First-principles data

- cesium hexafluoroantimonate(11-20) surface [R-3, rhombohedral], 7.6-Å-thick slab: DFT (r2SCAN) surface energy γ 0.11 J m-2
- AlSb [F-43m], (110) surface, 10.9 Å film: DFT (r2SCAN) ionization potential 5.09 eV [measured: ionisation energy 5.22 eV (single crystal, (110) face, 2e+17 carriers per cm³, 300 K, p-type, photoemission threshold)]
- TiNb<sub>2</sub>CN<sub>2</sub> [I4mm, tetragonal]: DFT (PBE) D(E) averaged from about 0.4 eV below to about 0.4 eV above E<sub>F</sub> 0.409 states/eV per atom
- cupric oxide [P4<sub>2</sub>/mmc, tetragonal]: MACE-MPA-0 (machine-learned potential) formation energy per atom -0.72 eV atom⁻¹ [measured: CuO (monoclinic, C2/c): formation enthalpy -155.2 kJ/mol, or -0.8043 eV/atom (298 K)]
- ZrPtSi(0 0 1) surface [Pnma, orthorhombic], 3.8-Å-thick slab: PET-OMAD-S (machine-learned potential) surface energy γ 2.19 J m-2
- ErTlSeTe [R3m]: MACE-MPA-0 (machine-learned potential) elastic stiffness coefficient c<sub>44</sub> 20.41 GPa
- Chevrel-phase Mo<sub>6</sub>SnS<sub>8</sub>, neutral H interstitial defect, periodic cell with 30 atoms: DFT (r2SCAN) (remark: doubtful) D(E) averaged from about 0.4 eV below to about 0.4 eV above E<sub>F</sub> 0.394 states/eV per atom
- w-boron nitride(11-20) surface [P6<sub>3</sub>mc, hexagonal], 7.7-Å-thick slab: HSE06@PBE calculated smallest direct gap 5.727 eV [measured: BN (hexagonal (h-BN), P63/mmc): smallest direct gap 6.45 eV (film, doped, 300 K, photocurrent excitation spectroscopy)]
- orthorhombic nickel monosilicide(1 0 0) surface [Pnma, orthorhombic], 10.3-Å-thick slab: DFT (PBE) (remark: doubtful: it includes the strain energy of another functional's geometry) surface energy γ 2.09 J m-2
- TeSe [C2, monoclinic]: DFT (PBE) unit cell dimension a 13.48 Å, unit-cell edge length b 4.437 Å, length of lattice vector c 7.862 Å
- ilmenite-type zinc metastannate: SevenNet-0 (machine-learned potential) volume per atom 11.9 Å³/atom
- AlInPAs [Cm, monoclinic]: PET-OMAD-S (machine-learned potential) formation energy per atom -0.35 eV atom⁻¹
- NaCoZr2F11 [C2/m]: revTPSS maximum local spin moment 2.724 μB
- CdI2-type palladium ditelluride(11-20) surface, 10.1-Å-thick slab: DFT (PBEsol) surface energy γ 0.74 J m-2
- Bi<sub>4</sub>Se<sub>3</sub>SI<sub>4</sub> [Pm, monoclinic]: DFT (r2SCAN) crystal density 6.458 g cm⁻³, average nearest-neighbor distance 2.865 Å, unit cell dimension a 8.929 Å, unit-cell edge length b 4.243 Å, length of lattice vector c 10.95 Å, conventional-cell β 90.42 deg
- AsTaO<sub>4</sub> [Pnna, orthorhombic]: DFT (r2SCAN) calculated band gap 3.19 eV